GGA-PBE run on beta-germanium nitride(0001) slab in P63/m, hexagonal, 7.7-Å-thick slab finished: theoretical min. direct gap = 0.738 eV
PBE+D3(BJ) run on NbSSe in R3m, rhombohedral, two-dimensional crystal, 3L (remark: doubtful) finished: vacuum work function = 5.83 eV
RPBE+D3 run on ordered GaSe0.5S0.5 in P3m1, trigonal, two-dimensional crystal, 2L finished: electron affinity χ = 3.64 eV
revPBE run on PtCoNi2Al4 in P4mm, tetragonal finished: average DOS within approximately ±0.4 eV of the Fermi level = 0.442 states/eV per atom, spin polarization near E_F = 5.20 %, maximum site-projected spin moment = 0.520 Bohr magnetons
GGA-PBE run on tungsten digermanide(1 0 0) slab in I4/mmm, tetragonal, 5.0-Å-thick slab finished: average DOS within approximately ±0.2 eV of the Fermi level = 0.490 states/eV per atom
PBE+D3(BJ) run on HfSeS in P2/m finished: mixing energy relative to HfS2 and HfSe2 in the P-3m1 structure = 3.076 meV per atom
PBEsol0 run on ordered In0.6Ga0.4As in Cm, monoclinic finished: theoretical maximum gap around the Fermi energy = 0.303 eV, theoretical HOMO-LUMO gap = 0.303 eV
r²SCAN run on molybdenum dioxide(0 0 1) slab in Fd-3m, cubic, 4.1-Å-thick slab finished: vacuum work function = 5.04 eV [lab value: MoO2 (P21/c): work function 5.9 eV (photoemission spectroscopy)]
PET-OMAD-S (machine-learned potential) run on SrMgSe2(1 1 0) slab in P4/mmm, tetragonal, 8.9-Å-thick slab finished: surface energy σ = 0.27 J m⁻²
PET-OMat-S (machine-learned potential) run on NiAuSn6Bi2 in C2 finished: B_0 = 50 GPa
GGA-PBE run on Ruddlesden-Popper barium orthoplumbate in I4/mmm, tetragonal finished: V/N = 18.5 Å³ per atom [lab value: volume 17.44 Å³/atom (diffraction)]
SevenNet-0 (machine-learned potential) run on Cd3ZnTe2Se2 in Cmm2, orthorhombic finished: shear sound speed (polycrystalline) = 1.510 km s⁻¹, Θ_D (elastic) = 160.6 K
GGA-PBE run on tellurium-I, antimony at a substitutional site, x_Sb = 3.7% finished: theoretical HOMO-LUMO gap = 0.000 eV
DFT-LDA run on Ge2N2O in Cmc21, orthorhombic (remark: doubtful: it includes the strain energy of another functional's geometry) finished: formation energy per atom = -0.87 eV/atom
revTPSS run on RuO2 in P42/mnm, Bi substituting for Ru, 25% Bi finished: average DOS within approximately ±0.4 eV of the Fermi level = 0.622 states/eV per atom
GGA-PBE run on L12 Fe3Ge finished: average DOS within approximately ±0.4 eV of the Fermi level = 0.796 states/eV per atom, spin polarization near E_F = -43.86 %, maximum site-projected spin moment = 2.211 Bohr magnetons [lab value: ordered moment 2.2 μB (for Fe, magnetization and Mossbauer spectroscopy)]